Q: What does r2SCAN+DMFT at 600 K with a fixed double counting give for Pd13Se2 (space group P-1, no. 2)?
A: The magnetic ions' share of the states at the poorer edge of the gap by DMFT, taken as 0 if there is no gap or a wide band sets it is 0.00 %.

Task: estimate the r2SCAN meta-GGA result for Na2O3Ti (space group Pca2_1, no. 29).
Answer: calculated least direct gap 4.44 eV

Task: estimate the r2SCAN+U result for sigma-Ni2O7P2.
Answer: formation energy -2.10 eV per atom

Q: What does HSE06+D3 give for C24H20O2N8S16 (space group P-1, no. 2)?
A: The formation energy is 0.08 eV per atom.

Q: What does r2SCANh give for Bi2Fe2O5(OH)2 (space group Cc)?
A: The largest atomic moment is 3.93 μB, the magnetisation is 0.00 T and the lead of parallel spins over the best other order is -113 meV per magnetic atom.

Q: What does r2SCAN+U give for Co2F7La (space group P2_1, no. 4)?
A: The largest atomic moment is 2.65 μB, the magnetisation is 0.00 T and the lead of parallel spins over the best other order is -7 meV per magnetic atom.

Task: estimate the DFT (PBEsol) result for Co3Sc2Si (space group P6_3/mmc, no. 194).
Answer: formation energy -0.67 eV per atom

Task: estimate the r2SCAN+rVV10 result for epsilon-Bi2O3.
Answer: volume 17.3 Å³ per atom
When it is measured, the volume is 17.62 Å³/atom (293 K, diffraction).

Task: estimate the r2SCAN meta-GGA result for Al5Fe4 (space group I4/mmm, no. 139).
Answer: volume 13.0 Å³ per atom

Q: What does DD-RSH-CAM give for ClKO3 (space group P-43m, no. 215)?
A: The calculated band gap is 9.77 eV.
As measured, ClKO3 (P21/m) has a band gap of 8.0 eV (reflection and photoemission yield spectra).

Task: estimate the PET-MAD, harmonic, on a structure that the potential relaxed and DFT didn't result for Ca2OSe (space group Pmmn, no. 59).
Answer: lowest optical phonon at Γ (negative if imaginary) by a learned potential 76 cm⁻¹, highest phonon at Γ without the LO shift by a learned potential 418 cm⁻¹, lowest phonon among the waves that double the cell (negative if imaginary) by a learned potential 45 cm⁻¹, most imaginary phonon (negative, or 0 if there is none) by a learned potential 0 cm⁻¹, top of the phonon spectrum by a learned potential 538 cm⁻¹ and mean phonon frequency by a learned potential 221 cm⁻¹

Task: estimate the r2SCAN meta-GGA result for Ti2Zn3Si (space group Cmcm).
Answer: volume 14.5 Å³ per atom

Task: estimate the r2SCAN meta-GGA result for InN5SiZr2 (space group P4/nmm, no. 129).
Answer: volume 12.6 Å³ per atom

Task: estimate the HSE06 hybrid DFT result for FeO4Ru (space group Pnc2, no. 30).
Answer: calculated least direct gap 1.47 eV

Q: What does r2SCAN meta-GGA give for Mn3Ti2Zr3 (space group P6/mmm, no. 191)?
A: The volume is 17.8 Å³ per atom.

Q: What does r2SCAN+rVV10 give for NdAlBi2 (space group P21/c)?
A: The density is 8.51 g/cm³, the energy above competing phases is 41 meV/atom and the states at Fermi level is 0.24 per eV per atom.

Task: estimate the r2SCAN meta-GGA result for an Al4CoY(010) slab (space group Cmcm, no. 63) (nonmagnetic calculation).
Answer: surface energy 1.51 J/m²

Task: estimate the r2SCAN+U result for F2Mn2O (space group C2/c, no. 15).
Answer: magnetic moment 0.00 μB per atom

Q: What does r2SCAN+U give for FFe3NiO5 (space group C2, no. 5)?
A: The calculated band gap is 2.41 eV.

Task: estimate the r2SCAN+U result for Cd5FeMg2O16Sn4 (space group C2, no. 5).
Answer: formation energy -1.86 eV per atom

Q: What does r2SCAN meta-GGA give for Al2O5Si (space group Cc, no. 9)?
A: The bulk modulus is 253 GPa.
In experiments on Al2O5Si (sillimanite, Pnma), the bulk modulus is 169 GPa.

Task: estimate the r2SCAN meta-GGA result for GeIn2Ti (space group P2_1/c, no. 14).
Answer: formation energy -0.30 eV per atom

Q: What does r2SCAN meta-GGA give for AgCuO2Pd (space group C2/m, no. 12)?
A: The formation energy is -0.37 eV per atom.

Task: estimate the r2SCAN+rVV10 result for NbPSeTe3 (space group Cmmm, no. 65).
Answer: formation energy -0.28 eV per atom

Q: What does r2SCAN meta-GGA give for WRe2Fe8Be4Si (space group P4/mmm)?
A: The bulk modulus is 161 GPa.

Q: What does PBEsol+DMFT at 600 K with a fixed double counting give for L12 Ni3Pt (space group Pm-3m, no. 221) (double counting: fixed, bands: pbesol, kelvin: 600)?
A: The magnetic ions' share of the states at the poorer edge of the gap by DMFT, taken as 0 if there is no gap or a wide band sets it is 0.00 %.

Task: estimate the r2SCAN meta-GGA result for the (10-11) surface of WAlCN (space group P63mc) (remark: may be polar).
Answer: surface energy 3.05 J/m²

Q: What does r2SCAN+rVV10 give for PtAu2ZrO5 (space group Pnma)?
A: The magnetic moment is 0.00 μB per atom.

Q: What does r2SCAN+U give for Li3MnO2F2 (space group Cc)?
A: The formation energy is -2.63 eV per atom.

Task: estimate the r2SCAN+rVV10 result for Be2MnSb (space group P2_1, no. 4).
Answer: calculated band gap 0.00 eV

Task: estimate the r2SCAN meta-GGA result for NSc4 (space group I-43m, no. 217) (remark: the magnetic order is undecided).
Answer: largest atomic moment 0.19 μB, magnetisation 0.04 T, size of the spin polarisation at Fermi level 18 % and lead of parallel spins over the best other order -5 meV per magnetic atom

Q: What does rev-vdW-DF2 give for Pd3S6Si2 (space group R-3m, no. 166)?
A: The magnetic moment is 0.00 μB per atom.